First-principles data

Cs4KCuO2Se [P4/mmm] by DFT-PBEsol (remark: doubtful) → mean high-frequency relative permittivity 3.669, directionally averaged long-wavelength refractive index 1.915
rubidium gold iodide Rb$_{5}$AuI$_{4}$ [I4/mmm], +1.5% biaxial strain in the (001) plane by AM05 → strain energy 1.399 meV atom⁻¹, average in-plane normal stress (+ tensile, − compressive) 0.300 GPa
Ta2Ti3VC3 [P3m1] by DFT (r2SCAN) → cell volume per atom 13.0 Å³/atom
W$_{2}$TiSiC$_{4}$ [P3m1], -1% biaxial strain in the (0001) plane by hybrid DFT (HSE06) (remark: without LO-TO splitting) → highest phonon wavenumber at q = 0 (without LO–TO splitting) 788 cm^-1
SrLaAgSSe2 [Cmcm] by PET-OMAD-S (machine-learned potential) (remark: without LO-TO splitting) → highest phonon wavenumber at q = 0 (without LO–TO splitting) 223 cm^-1
ZnAlBO$_{4}$ [I$\bar{4}$], at 4 GPa by r2SCAN+D3(BJ)-ATM → calculated smallest valence-to-conduction band gap at the same k-point 5.228 eV
intermetallic ZrNbIn [I4mm] by HSE03 → calculated VBM–CBM gap 0.00 eV
Ca$_{3}$SiO$_{5}$ [P$\bar{4}$3m] by MACE-MPA-0 (machine-learned potential) → cell volume per atom 14.0 Å³/atom [expt.: Ca3SiO5 (Cm): volume = 13.36 Å³/atom (diffraction)]
ordered Ba$_{0.75}$Ca$_{0.25}$Te [Cmmm] by DD-RSH-CAM+SOC → calculated VBM–CBM gap 2.35 eV
In$_{2}$AlNAs$_{2}$ [I$\bar{4}$m2] by DFT-PBEsol → cell volume per atom 21.7 Å³/atom
ordered NbAs$_{0.25}$P$_{0.75}$ [Pmm2], -4.5% biaxial strain in the (001) plane by DFT (r2SCAN) → maximum first-shell bond length around phosphorus 2.525 Å, ε$_{⊥}$ (normal to the (001) plane) 4.815 %
intermetallic Cu$_{2}$Au$_{2}$Ag [C2/c], +0.75% biaxial strain in the (001) plane by PET-OMat-S (machine-learned potential) → frequency of the lowest Γ-point optical mode (negative values denote imaginary frequencies) 34.05 cm^-1
intermetallic GdIr$_{3}$Pt$_{2}$ [P6/mmm] by PBEsol+U → electronic DOS in a window of about ±0.2 eV centered on the Fermi energy 0.802 states/eV per atom, spin polarization ratio near the Fermi energy 1.17 %, largest on-site spin moment 6.888 μB
wurtzite ZnTe [P6$_{3}$mc], -1.2% biaxial strain in the (10-10) plane by DFT-PBEsol → calculated smallest valence-to-conduction band gap at the same k-point 1.319 eV [expt.: ZnTe (P63mc): band gap = 2.3 eV (nanostructure, micro-photoluminescence of single nanowires at room temperature)]
intermetallic SrPt$_{2}$GaAl [I$\bar{4}$m2] by HSE03 → calculated VBM–CBM gap 0.00 eV
intermetallic Cu$_{3}$ZnAl$_{2}$ [P4/mmm] by hybrid DFT (HSE06) → cell volume per atom 13.1 Å³/atom
intermetallic Mg$_{2}$Pt [I4/mcm], on the lattice of Mg2Ni by DFT-PBEsol → phonon-limited in-plane resistivity ρ$_{ab}$ at 300 K 7.255 uOhm cm, ρ$_{c}$ (phonon-limited, 300 K) 10.50 uOhm cm, EPC constant λ 0.168, electronic mean free path at T = 300 K 20.76 nm
hcp Al [P63/mmc] by DFT (r2SCAN) → ρλ along the c-axis 4.513 10⁻¹⁶ Ω m²
lithium iridium telluride LiIrTe$_{2}$ [R$\bar{3}$m] by DFT-PBEsol → elastic stiffness coefficient c$_{13}$ 26.54 GPa, elastic stiffness coefficient c$_{33}$ 40.71 GPa, elastic stiffness coefficient c$_{44}$ 13.16 GPa, Poisson's ratio (Voigt–Reuss–Hill average) 0.293, aggregate compressional wave velocity V$_{P}$ 3.018 km s⁻¹, v$_{t}$ (polycrystal) 1.631 km s⁻¹
GaAlSeS [P3m1], -3% biaxial strain in the (0001) plane, other dimensions held by GW (G0W0 from r2SCAN) → calculated smallest valence-to-conduction band gap at the same k-point 3.572 eV
RbMgSbI6 [P312], at 2 GPa by DFT (r2SCAN) → ΔV/V -12.76 %
Ba2Ag5BiSe5S [Cm] by hybrid DFT (HSE06) → calculated smallest valence-to-conduction band gap at the same k-point 1.779 eV
LaAlO3 [Imma] by DFT-PBEsol → unit-cell edge length a 5.339 Å, cell length b 7.540 Å, lattice parameter c 5.363 Å, volumetric mass density 6.580 g/cm³, average nearest-neighbor distance 2.010 Å [expt.: LaAlO3 (rhombohedral perovskite, R-3c): density = 6.51 g/cm³]
strontium aluminum silicide SrAlSi [I4$_{1}$md], on the lattice of SrGaSi by DFT (r2SCAN) → average nearest-neighbor distance 2.719 Å, mean Al-site bond distance (CN = 3) 2.490 Å
Ba$_{2}$InO$_{3}$Cl [P4/nmm] by OFR2 → calculated smallest valence-to-conduction band gap at the same k-point 2.647 eV
intermetallic TaTiMo$_{2}$ [Cmmm] by optB88-vdW → electronic DOS in a window of about ±0.2 eV centered on the Fermi energy 1.103 states/eV per atom, mean carrier speed at the Fermi energy 4.131 10⁵ m/s
zirconium phosphide ZrP [Fm$\bar{3}$m] by DFT (r2SCAN) → electronic DOS in a window of about ±0.4 eV centered on the Fermi energy 0.454 states/eV per atom, highest zone-center phonon frequency of the computed cell 342.1 cm^-1
Sn3Ge3Si4 [R3m] by revTPSS → electronic DOS in a window of about ±0.2 eV centered on the Fermi energy 0.067 states/eV per atom
intermetallic TaMo$_{2}$Pt [Ama2] by PET-MAD-S 1.6 (machine-learned potential) → E$_{f}$ -0.26 eV atom⁻¹
chalcopyrite AuInTe$_{2}$ by hybrid DFT (HSE06) → cell volume per atom 33.2 Å³/atom
barium aluminum niobium oxide Ba$_{2}$AlNbO$_{6}$ [Fm$\bar{3}$m], +3% uniaxial strain along [111] by DFT (r2SCAN) → strain energy 11.06 meV atom⁻¹, tension-positive uniaxial stress 9.182 GPa
francium aluminum oxide FrAlO$_{2}$ [Fd$\bar{3}$m] by hybrid DFT (HSE06) → Debye temperature from elastic constants 357.4 K